Computed values

Crystal, Space group, System, Theory, Remark, Result, experiment
CoHgAsBr, "P3m1, no. 156", -, GGA-PBEsol, -, average Fermi velocity 2.963 10⁵ m/s, -
SnMoSe₄, "P2₁/m, no. 11", -, PBE+D3(BJ), -, V/N 22.5 Å^3/atom, -
MgSiN₂, "P6̄m2, no. 187", -, PBE+D3(BJ), -, V/N 9.7 Å^3/atom, -
Bi₂SbGaTe₆, "Cm, no. 8", -, DFT-LDA, -, theoretical VBM–CBM gap 0.00 eV, -
CaF2-type NiSi₂, -, -3% uniaxial deformation along [001], r²SCAN, -, density of electronic states g(E) within roughly 0.2 eV on either side of the Fermi level 0.270 states/eV per atom; average Fermi velocity 6.547 10⁵ m/s, -
Mg2CdZnO4, P3m1, P3m1 order with 40% unlike pairs, SevenNet-0 (machine-learned potential), -, V/N 13.4 Å^3/atom, -
Pb₂NiVO₆, "C2/m, no. 12", -, PBE+U, -, V/N 12.2 Å^3/atom, -
FeCo5Pt6, Cmmm, -, MACE-MPA-0 (machine-learned potential), -, lowest q = 0 optical phonon frequency ν_opt (minus sign if imaginary) 10.10 1/cm, -
MgCoTi₂O₆, "R3, no. 146", "uniaxially strained by +3.6% along [11̄00], zero transverse strain", PET-OMat-S (machine-learned potential), -, E_strain 12.22 meV/atom; uniaxial tensile stress (negative in compression) 9.970 GPa, -
GaSc₃O₆, "R3, no. 146", ε_biax = +1% in the (0001) plane, optB88-vdW, -, E_strain 2.750 meV/atom; mean in-plane normal stress in the tension-positive convention 3.615 GPa, -
Fe3Co5, Pmm2, -1.6% biaxial strain in the (010) plane, GGA-PBEsol, doubtful, density of electronic states g(E) within roughly 0.2 eV on either side of the Fermi level 1.682 states/eV per atom; electron spin polarization in an energy window around E_F 28.66 %; largest single-site spin moment (m_max) 1.399 μ_B; E_strain 8.758 meV/atom; mean in-plane normal stress in the tension-positive convention -9.078 GPa, -
In6WO12, R-3, +1% uniaxial strain along [1-100], SevenNet-l3i5+D3(BJ) (machine-learned potential), -, E_strain 0.544 meV/atom; uniaxial tensile stress (negative in compression) 1.382 GPa, -
ordered In₀.₅Al₀.₅P, "P4̄m2, no. 115", ε_biax = +0.8% in the (001) plane, PW91, -, E_strain 0.972 meV/atom; mean in-plane normal stress in the tension-positive convention 0.807 GPa, -
half-Heusler ThPtSn, -, -, PET-OMat-S (machine-learned potential), -, ΔE_f -1.07 eV per atom, -
ErTi2Fe3Ge3, Ima2, -, GGA-PBE, -, V/N 14.9 Å^3/atom, -
La₂O₃, "Pnma, no. 62", -, GGA-PBE, -, energy per atom referenced to the Ia3̄ structure 105.3 meV/atom, -
Sb₂S₃, -, two-dimensional (2D) nanosheet, DFT-LDA, -, theoretical direct band gap 1.183 eV, -
BaPbNb₂O₆, "P4mm, no. 99", -, GGA-PBEsol, -, density of electronic states g(E) within roughly 0.2 eV on either side of the Fermi level 0.291 states/eV per atom, -
PbSi3Ge4, P3m1, -, GFN1-xTB (tight binding), -, bulk elastic modulus 60 GPa, -
ZrS₂, -, "two-dimensional (2D) nanosheet, in the TiS₂ lattice", MS2, -, conduction band minimum below the vacuum level 5.63 eV, -
ordered NiGe₀.₅Si₀.₅, "P4/mmm, no. 123", -, MACE-MPA-0 (machine-learned potential), -, V/N 12.8 Å^3/atom, -
tetragonal GeO₂, -, -0.75% uniaxial deformation along [110], PET-OMat-S (machine-learned potential), without LO-TO splitting, highest optical phonon frequency at Γ 788 1/cm, "unstrained GeO2 (rutile, P42/mnm): highest zone-centre phonon 870 cm⁻¹ (single crystal, B2g, Raman)"
2H-SiC, -, starting from the wurtzite structure, GGA-PBEsol, doubtful: it includes the strain energy of another functional's geometry, energy per atom referenced to the R3m structure 2.97 meV/atom, -
ordered AlSb₀.₇₅As₀.₂₅, "Amm2, no. 38", -, DFT-LDA, -, theoretical VBM–CBM gap 0.30 eV, -
body-centered cubic Na, -, -, GGA-PBE, -, V/N 37.1 Å^3/atom, "volume 37.71 Å³/atom (5 K, diffraction)"
Nb₂Cr₂CN, "P4mm, no. 99", "uniaxially strained by +3% along [100], zero transverse strain", r2SCAN+rVV10, -, density of electronic states g(E) within roughly 0.2 eV on either side of the Fermi level 0.444 states/eV per atom, -
Pb₂TiSnO₆, "Pmm2, no. 25", -, GGA-PBEsol, -, average electron effective mass 0.60 m0, -
TbPrNi₂Zn, "C2/m, no. 12", -, GGA-PBE, -, V/N 20.2 Å^3/atom, -
VSi, "Cmmm, no. 65", in the TiSi lattice, MACE-MPA-0 (machine-learned potential), -, lowest q = 0 optical phonon frequency ν_opt (minus sign if imaginary) 90.70 1/cm, -
Ba₂AlTaO₆, "P4/mmm, no. 123", -, GGA-PBEsol, doubtful, hole eff. mass (directional harmonic avg.) 1.341 m0, -
Si₇C, "P4̄3m, no. 215", -, GFN1-xTB (tight binding), -, V/N 18.9 Å^3/atom, -
MgSnO₂, "P4/nmm, no. 129", -, HSE06@PBE, -, theoretical direct band gap 2.781 eV, -